barium tetrafluoroborate (space group C2/m, #12)
functional: GGA-PBE
volume: 13.5 Å^3/atom
lab value: volume 12.61 Å³/atom (200 K, diffraction)

Fe<sub>3</sub>O<sub>2</sub>F<sub>5</sub> (space group P-1, #2), transition: Curie
functional: r²SCAN+U fit to orders
θ<sub>CW</sub> (fit to energies of magnetic configurations): -776 K
magnon bandwidth W from a fit to the energies of magnetic configurations: 85 meV

Ba<sub>2</sub>OBr<sub>2</sub> (space group Ibam, #72)
functional: r²SCAN
volume: 31.8 Å^3/atom

Ba<sub>2</sub>Ag<sub>2</sub>BiSb (space group P-6m2, #187)
functional: GGA-PBE
net magnetic moment μ: 0.00 μB per atom

Rb<sub>2</sub>InH<sub>3</sub> (space group P-3m1, #164)
functional: HSEsol
calculated energy band gap: 1.21 eV

MgHgCoWO6 (space group P1)
functional: r²SCAN+U
remark: the magnetic order is undecided
net magnetic moment μ: 0.20 μB per atom

CuAlSnS4 (space group Cmcm)
functional: r²SCAN
volume: 20.2 Å^3/atom

manganese diantimonide (space group I2<sub>1</sub>2<sub>1</sub>2<sub>1</sub>, #24)
functional: r²SCAN+rVV10
net magnetic moment μ: 0.00 μB per atom

LiCuPdI<sub>6</sub> (space group R3, #146)
functional: r²SCAN+rVV10
volumetric mass density: 5.59 g/cc
E<sub>compound</sub> − E<sub>competing</sub> phases: 37 meV/atom
cohesive energy E<sub>c</sub>: 2.52 eV per atom

V<sub>2</sub>MoSnH (space group Ama2, #40)
functional: r²SCAN
volume: 12.8 Å^3/atom

Bi2O3 (space group P4/nmm)
functional: HSE06+D3
volume: 16.0 Å^3/atom
lab value: Bi2O3 (P-421c): volume 16.88 Å³/atom (diffraction)

NaTl<sub>2</sub>O<sub>2</sub>F<sub>3</sub> (space group R-3m, #166)
functional: r²SCAN+rVV10
calculated energy band gap: 0.88 eV

Cs3TlICl5 (space group F-43m)
functional: r²SCAN
shear modulus G: 6 GPa
tensile modulus: 14 GPa

SmRuSi (space group P4/nmm, #129)
functional: GGA-PBE
shear modulus G: 51 GPa
tensile modulus: 128 GPa

NaTbO<sub>2</sub> (space group C2/m, #12)
functional: r²SCAN
ΔH<sub>f</sub>: -3.06 eV per atom

ArSi<sub>3</sub>O<sub>6</sub> (space group I4<sub>1</sub>/amd, #141)
functional: r²SCAN
volumetric mass density: 2.37 g/cc
E<sub>compound</sub> − E<sub>competing</sub> phases: 57 meV/atom
cohesive energy E<sub>c</sub>: 5.77 eV per atom